At the r2SCAN+rVV10 shifted to the HSE06 gap level, InTiPSe5 (space group C2/m) shows a long-wavelength index of refraction of 3.06, an electronic part of the relative permittivity (ε_el) of 9.35, a RI at 589 nm of 3.43, a long-wavelength refractive-index anisotropy of 0.475, a 589 nm birefringence of 0.693 and a direct-transition absorption onset at α = 1 × 10⁴ cm⁻¹ of 1.18 eV. At the r2SCAN+rVV10 level, Cd2SnSiAs4 (space group I-42m) shows a L* of 65, a redness (a*) of -1, a CIE b* of -4 and a C* value in CIELAB color space of 4. According to DFT (r2SCAN), half-Heusler ZrIrSb has a ΔE_f of -1.11 eV/atom. According to hybrid DFT (HSE06), Cs3Pb2Cl4F3 (space group Imm2) has a calculated minimum vertical gap between the valence and conduction bands of 4.16 eV, a calculated E_g (with SOC) of 3.11 eV and a calculated lowest direct bandgap including spin-orbit interaction of 3.14 eV. At the DFT (r2SCAN) level, KNb3O8 (space group Pmmn) shows a volume of 15.6 Å³/atom. Experiment gives KNb3O8 (Cmcm) a volume of 14.91 Å³/atom (diffraction). According to r2SCAN+U, SrMoO3 (space group Ibam) has a CBM effective mass of 1.40 m0. At the r2SCAN+rVV10 level, Ca3SnI2 (space group Immm) shows a valence-band separation E_v1 − E_v2 of 0.83 eV. At the r2SCAN+U level, K2GeVF6 (space group P-1) shows a mean local plus induced spin moment per V atom of 3 μ_B. At the r2SCAN shifted to the HSE06 gap level, Sr3AtO7 (space group Cm) shows a long-wavelength index of refraction of 1.92, an electronic part of the relative permittivity (ε_el) of 3.70, a RI at 589 nm of 2.02, a long-wavelength refractive-index anisotropy of 0.068, a 589 nm birefringence of 0.110 and a direct-transition absorption onset at α = 1 × 10⁴ cm⁻¹ of 2.68 eV. According to r2SCAN+U, Mg3Ti9O20 (space group P1) has a shear modulus of elasticity of 77.2 GPa, a Young modulus of 202 GPa, a Poisson ratio (ν) of 0.31, a mass per unit volume of 3.72 g cm⁻³, a B of 174 GPa and a universal elastic anisotropy (A_U) of 0.29. According to r2SCAN+rVV10, Ag3TaTe2Se2 (space group Cmm2) has a hole mass along the a-axis of 0.43 m0, a hole eff. mass (c direction) of 0.54 m0 and a m_h* along b of 0.87 m0. According to DFT (r2SCAN), Pd7GaGe2 (space group I4/mmm) has a mean Bader basin volume V_Bader of Pd of 17.0 Å^3, a mean Bader basin volume V_Bader of Ga of 12.5 Å^3 and a mean Bader basin volume V_Bader of Ge of 12.8 Å^3.